Calculated properties

Calculations on Mn2AlZn (P4/mmm) with DFT (PBEsol) yield a theoretical density of 6.712 g cm⁻³, an average distance from each atom to its closest neighbor of 2.533 Å, an Al–neighbour distance averaged over the 8 closest atoms of 2.533 Å and a Zn–neighbour distance averaged over the 8 closest atoms of 2.533 Å. With DFT (r2SCAN), we obtain for Ba3CaRh8In4 (R-3m) a theoretical density of 7.134 g cm⁻³, an average distance from each atom to its closest neighbor of 2.738 Å, a unit cell dimension a of 9.281 Å, a c of 16.24 Å, a Ba–neighbour distance averaged over the 2 closest atoms of 2.955 Å and a Ca–neighbour distance averaged over the 2 closest atoms of 2.745 Å. Calculations on Ba4AlIn3Sn4H4 (P3m1) with hybrid DFT (HSE06) yield a theoretical density of 5.563 g cm⁻³, an average distance from each atom to its closest neighbor of 2.320 Å, a unit cell dimension a of 9.440 Å, a c of 5.414 Å, an avg. NN distance (In) of 1.939 Å and an avg. NN distance (Al) of 1.715 Å. Calculations on HfTi3In2Al2 (I4mm) with DFT (r2SCAN) yield a theoretical density of 6.943 g cm⁻³, an average distance from each atom to its closest neighbor of 2.854 Å, a unit cell dimension a of 4.142 Å, a c of 16.89 Å, a Ti–neighbour distance averaged over the 12 closest atoms of 2.942 Å and a Hf–neighbour distance averaged over the 12 closest atoms of 2.972 Å. With DFT (r2SCAN), we obtain for Ca2AgAu3Ge2S8 (P2) a theoretical density of 5.187 g cm⁻³, an average distance from each atom to its closest neighbor of 2.338 Å, a unit cell dimension a of 6.416 Å, a unit-cell edge length b of 7.008 Å, a c of 8.411 Å and an angle between the a and c axes of the conventional cell of 91.94 °. With DFT (r2SCAN), we obtain for Hg4PoTe3 (Pm-3m) a theoretical density of 10.04 g cm⁻³, an average distance from each atom to its closest neighbor of 3.066 Å, a unit cell dimension a of 6.131 Å, a Po–neighbour distance averaged over the 6 closest atoms of 3.066 Å and a Te–neighbour distance averaged over the 6 closest atoms of 3.066 Å. With DFT (r2SCAN), we obtain for theta-Al2O3 (C2/m) a theoretical density of 3.621 g cm⁻³, an average distance from each atom to its closest neighbor of 1.785 Å, a unit cell dimension a of 11.80 Å, a unit-cell edge length b of 2.909 Å, a c of 5.619 Å and an angle between the a and c axes of the conventional cell of 104.1 °. As measured, it has a density of 3.56 g/cm³ (θ, monoclinic) and a = 11.86, c = 5.63 Å (powder, X-ray diffraction, on the paper's own axes). Calculations on Ca4CoNi3O4 (Fmmm) with DFT (PBEsol) yield a theoretical density of 4.511 g cm⁻³, an average distance from each atom to its closest neighbor of 1.996 Å, a unit cell dimension a of 7.083 Å, a unit-cell edge length b of 7.221 Å, a c of 13.22 Å and a Ni–neighbour distance averaged over the 2 closest atoms of 1.795 Å. With DFT (r2SCAN), we obtain for Zr8Ir5RhCo2 (Cm) a theoretical density of 11.14 g cm⁻³, an average distance from each atom to its closest neighbor of 2.619 Å, a unit cell dimension a of 10.62 Å, a unit-cell edge length b of 8.799 Å, a c of 8.019 Å and an angle between the a and c axes of the conventional cell of 130.5 °. With DFT (r2SCAN), we obtain for Hf4Bi7Sb (I-42m) a theoretical density of 11.94 g cm⁻³, an average distance from each atom to its closest neighbor of 3.085 Å, a unit cell dimension a of 6.058 Å, a c of 17.42 Å, a Sb–neighbour distance averaged over the 5 closest atoms of 3.046 Å and a Bi–neighbour distance averaged over the 5 closest atoms of 3.120 Å. With DFT (r2SCAN), we obtain for Pt6TeSe5 (R32) a theoretical density of 11.99 g cm⁻³, an average distance from each atom to its closest neighbor of 2.573 Å, a unit cell dimension a of 6.982 Å, a c of 16.66 Å, a Te–neighbour distance averaged over the 6 closest atoms of 2.714 Å and a Se–neighbour distance averaged over the 6 closest atoms of 2.716 Å. Calculations on InGaB2P4 (P1) with DFT (PBEsol) yield a theoretical density of 4.193 g cm⁻³, an average distance from each atom to its closest neighbor of 2.092 Å and an avg. NN distance (P) of 2.004 Å.